PBE run on hexagonal OsNa₂O₄ (P6̄2m, #189) finished: theoretical direct gap Eg,dir = 0.301 eV
GFN1-xTB (tight binding) run on δ′-Ti₂N, under biaxial strain of +1.5% in the (001) plane finished: cell volume per atom = 12.3 Å³/atom [experiment: unstrained Ti2N (I41/amd): volume = 12.58 Å³/atom (diffraction)]
SCAN run on orthorhombic MoSnO₅ (Pmn2₁, #31) (remark: doubtful: it includes the strain energy of another functional's geometry) finished: E_form = -1.86 eV atom⁻¹
HSE06 run on cubic TiGe (F4̄3m, #216) finished: theoretical direct gap Eg,dir = 0.747 eV
PBEsol run on cubic BiInCs₂F₆ (Fm3̄m, #225) finished: effective mass of electrons = 0.40 m_e
r2SCAN run on Cd2SSe (Cm), Cm order with 56% unlike pairs finished: energy per atom referenced to the Cm-ordered phase with 44% unlike pairs = -1.676 meV/atom
PBE+D3(BJ) run on trigonal Hf₄S₂Se₃Te₃ (P3m1, #156), +2% axial strain in the [11̄00] direction finished: cell parameter a = 3.797 Å, unit cell dimension c = 24.84 Å, D_calc = 7.574 g/cc, avg. NN distance rNN = 2.674 Å, minimum first-shell distance around Hf = 2.529 Å, maximum distance from Hf to its first-shell neighbors = 2.887 Å
PBE+D3(BJ) run on B2 InTe (remark: doubtful) finished: DOS near EF (about ±0.2 eV) = 0.560 states/eV per atom, Fermi-surface average of vF = 7.902 10⁵ m/s
PBEsol run on tetragonal ordered Ge₀.₈Sn₀.₂ (I4̄m2, #119) (remark: doubtful) finished: DOS near EF (about ±0.2 eV) = 0.074 states/eV per atom
PBEsol run on Ca3NAs (Pm-3m) finished: theoretical direct gap Eg,dir = 0.620 eV
r2SCAN+D4 run on orthorhombic CaCl2 (Pnnm) finished: static dielectric constant κ = 6.5 [experiment: static permittivity = 10.5 (deformed rutile)]
PET-OMat-S (machine-learned potential) run on Li2CoRhO4 (C2/m), -0.5% biaxial strain in the (100) plane finished: energy relative to the unstrained structure = 0.482 meV/atom, average in-plane stress (tensile positive) = -1.690 GPa
LDA run on rhombohedral LiAsF₆ (R3̄, #148), -1% axial strain in the [112̄0] direction finished: cell volume per atom = 10.4 Å³/atom
PBEsol run on tetragonal CrTiSr₂O₆ (P4/mmm, #123) finished: DOS near EF (about ±0.2 eV) = 0.305 states/eV per atom, spin polarization ratio near the Fermi energy = 96.14 %
PBEsol run on tetragonal GeZrTi₂O₈ (I4̄m2, #119) finished: cell volume per atom = 11.6 Å³/atom
PBEsol run on hexagonal MoMg₂N₂Br (P6̄m2, #187), same cell size and shape as Mg₂MoN₂Cl (remark: doubtful) finished: DOS near EF (about ±0.2 eV) = 0.379 states/eV per atom